Calculations on TaAlO4 [C2/m, #12] with DFT (PBEsol) yield a cell volume per atom of 11.8 Å3/atom. In the lab, it shows a volume of 11.73 Å³/atom (diffraction).

Calculations on BeCdSi2N4 [I-4, #82] with DFT (r2SCAN) yield a calculated band gap E_g of 3.54 eV.